Computed values

LDA run on hexagonal La2Os3Rh in #194 finished: calculated bandgap = 0.00 eV
HSEsol run on monoclinic Cl8Li2Pb3 in #12, spin-unpolarized finished: calculated bandgap = 4.22 eV
HSE06 run on triclinic GdLaLi3Nb19O32 in #1 finished: calculated bandgap = 0.83 eV
HSE06 run on tetragonal ordered Ge0.2Si0.8C in #82 finished: calculated bandgap = 2.32 eV
HSE06 run on triclinic Bi3Nb11O36RhW in #1 finished: calculated bandgap = 3.26 eV
HSE06 run on orthorhombic N2Si2Zn in #61 finished: calculated bandgap = 1.00 eV
r²SCAN+rVV10 run on monoclinic Ag12AsCd11Ga12GdTe35 in #8 finished: calculated bandgap = 0.29 eV
r2SCAN run on tetragonal Ba8O6Si in #139 finished: calculated bandgap = 0.00 eV
HSE06 run on monoclinic N2Na2OSn3 in #8 finished: calculated bandgap = 1.65 eV
HSE06 run on orthorhombic copper germanium sulfide (Cu2GeS3) in #44 finished: calculated bandgap = 0.65 eV [observed: Cu2GeS3 (Cc): band gap 1.59 eV (exciton photoluminescence)]
HSE06 run on orthorhombic ordered In0.25Ga0.75Sb in #31 finished: calculated bandgap = 0.66 eV [observed: In0.25Ga0.75Sb (alloy, F-43m): band gap 0.5 eV (polycrystal, 300 K, electrical and optical)]
HSE06 run on orthorhombic Hg2S3Zn in #36 finished: calculated bandgap = 1.26 eV